## tetragonal CHN in I4mm, under 6 GPa pressure
PET-OMAD-S+D3(BJ) (machine-learned potential) results
V/N: 9.0 Å³ per atom

## B20 NiSi
PBEsol results
V/N: 11.2 Å³ per atom
experiment: NiSi (Pnma): volume 12.09 Å³/atom (diffraction)

## intermetallic RuGa2 in P4/mmm
PBEsol results
V/N: 16.6 Å³ per atom

## KSnAs (potassium tin arsenide) in P3m1
PET-MAD-S 1.6 (machine-learned potential) results
V/N: 31.5 Å³ per atom
experiment: KSnAs (P63mc): volume 31.13 Å³/atom (diffraction)

## Zn4S3Te in R3m, -3% axial strain in the [0001] direction
Stillinger-Weber (force field) results
V/N: 21.9 Å³ per atom

## Hf6TeSe3 in Amm2
rVV10 results
V/N: 23.1 Å³ per atom

## delta-WN
r2SCAN+rVV10 results
V/N: 10.2 Å³ per atom
experiment: volume 10.23 Å³/atom (diffraction)

## intermetallic Sc2PdAuAg2 in Amm2
BEEF-vdW results
V/N: 18.9 Å³ per atom